PtTiGa in No. 194; HSE06; mean density of states in a window of roughly ±0.2 eV centred on E<sub>F</sub> 0.688 states/eV per atom
SrGeV<sub>2</sub>O<sub>8</sub> in No. 12; r2SCAN (remark: without LO-TO splitting); ω<sub>max</sub>(Γ) 974 cm^-1
Si<sub>3</sub>C in No. 157; GFN1-xTB (tight binding); enthalpy of mixing ΔH<sub>mix</sub> with respect to pure P63/mmc silicon and P63/mmc carbon 123.7 meV/atom
Nb<sub>2</sub>SiGeSe<sub>2</sub> in No. 115; r2SCAN; mean density of states in a window of roughly ±0.4 eV centred on E<sub>F</sub> 0.421 states/eV per atom
ZnS in No. 160, in the ZnSe lattice; PBEsol; wavenumber of the lowest-lying optical phonon at the Brillouin zone centre (negative if imaginary) 43.07 cm^-1; average ε<sub>∞</sub> 6.261; directionally averaged long-wavelength refractive index 2.502; vs lab value: unstrained ZnS (zincblende, F-43m): electronic permittivity 5, refractive index 2.25 (at 10600 nm)
ScSbSe<sub>3</sub> in No. 11, +2% uniaxial deformation along [100]; optB86b-vdW; calculated band gap 0.6 eV
MnPd5 in P-62m, +6.75% shear strain between [1-100] and [11-20]; PBEsol (remark: not the ground state); net spin moment 0.8 μB/atom
RbLiCl<sub>2</sub> in No. 129; RS-DDH; calculated band gap 8.0 eV
CsKAgSb in Ama2; r2SCAN; highest Γ-point phonon frequency of the simulation cell 187.9 cm^-1; alloy formation enthalpy from the Cmcm parent compounds K<sub>2</sub>AgSb and Cs<sub>2</sub>AgSb 23.78 meV/atom
CdPb<sub>3</sub>Sn<sub>2</sub>Se<sub>4</sub>Te<sub>2</sub> in No. 5; HSE12s; hole effective mass (harmonic mean over directions) 0.135 m₀
In<sub>2</sub>Ga<sub>4</sub>PAs<sub>5</sub> in No. 25, -3.6% strain along [001], no Poisson relaxation; r2SCAN; elastic strain energy 10.79 meV/atom; uniaxial stress (tension positive) -4.035 GPa
LaRh<sub>2</sub>B<sub>2</sub>C in No. 139; LDA; mean atomic volume 12 A^3/atom
Ga<sub>4</sub>N<sub>2</sub>PAs in No. 156; HSE06 (remark: doubtful: it includes the strain energy of another functional's geometry); ΔE<sub>f</sub> -0.2 eV/atom
GeSc<sub>4</sub>STe<sub>6</sub> in No. 164; r²SCAN+rVV10; mean atomic volume 28 A^3/atom
CdBe<sub>4</sub>S<sub>2</sub>Se<sub>3</sub> in No. 44; CAM-B3LYP; calculated band gap 6.0 eV
ZnGeAs<sub>2</sub> in No. 33; HSE06; calculated band gap 1.1 eV; vs lab value: ZnGeAs2 (chalcopyrite, I-42d): band gap 1.16 eV
InGaAlAs<sub>3</sub> in No. 156, +1.5% uniaxial deformation along [0001]; GFN1-xTB (tight binding); elastic strain energy 1.225 meV/atom; uniaxial stress (tension positive) 1.139 GPa
YCu3P in I4mm; PET-OMAD-S (machine-learned potential) (remark: without LO-TO splitting); ω<sub>max</sub>(Γ) 352 cm^-1
MgLi<sub>2</sub>SiTe<sub>4</sub> in No. 121, +1% uniaxial deformation along [100]; r2SCAN (remark: without LO-TO splitting); ω<sub>max</sub>(Γ) 381 cm^-1
alpha-ZnP<sub>2</sub> in No. 96, -0.75% uniaxial deformation along [001]; HSE06; calculated smallest valence-to-conduction band gap at the same k-point 2.257 eV; vs lab value: unstrained ZnP2 (P41212): smallest direct gap 2.46 eV (optical spectra)
Hf<sub>2</sub>TaSe<sub>4</sub>Te<sub>2</sub> in No. 156, +1% uniaxial deformation along [1-100]; LDA; mean density of states in a window of roughly ±0.2 eV centred on E<sub>F</sub> 0.397 states/eV per atom
Sc<sub>2</sub>Ag<sub>2</sub>AlGa in No. 38; r2SCAN; average distance d<sub>avg</sub> from Al to the 3 nearest atoms 2.591 Å
MgGeP2O8 in C2/m, +2% uniaxial strain along [001], other dimensions held; r²SCAN+D3(BJ) (remark: without LO-TO splitting); ω<sub>max</sub>(Γ) 1249 cm^-1
Sr3Lu2O5Te in P4/mmm, on the lattice of Sr3Sc2O5Te; r2SCAN; lowest photon energy hν with α ≥ 10 μm⁻¹ 4.069 eV; 589 nm reflectivity 15.00 %; n(589 nm) 2.264; 589 nm extinction coefficient 0.000; n(193 nm) 2.179; 193 nm extinction coefficient 1.421
V2SiO5 in I41/amd; HSE06; maximum spin magnetic moment on a single atom 1.883 Bohr magnetons
Cs<sub>6</sub>OS<sub>2</sub> in No. 164; r²SCAN+D4; highest Γ-point phonon frequency of the simulation cell 244.6 cm^-1
WVSiGe<sub>3</sub> in No. 38; PBEsol; mean density of states in a window of roughly ±0.2 eV centred on E<sub>F</sub> 0.360 states/eV per atom; modulus of rigidity (Hill average) 142.9 GPa; modulus of elasticity (Hill average) 338.4 GPa; orientationally averaged unscreened plasma frequency 3.753 eV; ρ<sub>0λ</sub> averaged over transport directions 16.59 10⁻¹⁶ Ω m²; Poisson's ratio ν<sub>H</sub> in the Hill approximation 0.184
Ag2ZnIn2Se4S in Cm; r2SCAN; aggregate shear-wave velocity V<sub>S</sub> 1.744 km/s; Debye temperature Θ<sub>D</sub> from the average sound velocity 196.9 K
CdHg<sub>2</sub>ZnTe<sub>4</sub> in No. 82; PBEsol; calculated band gap 0.0 eV
Li<sub>2</sub>ZrF<sub>6</sub> in No. 162; DD-PBE0; calculated smallest valence-to-conduction band gap at the same k-point 11.96 eV
NaYO<sub>2</sub> in No. 194; BEEF-vdW; calculated smallest valence-to-conduction band gap at the same k-point 4.092 eV
LuMgNO in P4/mmm, +3% biaxial strain in the (110) plane; r²SCAN50; calculated band gap 5.1 eV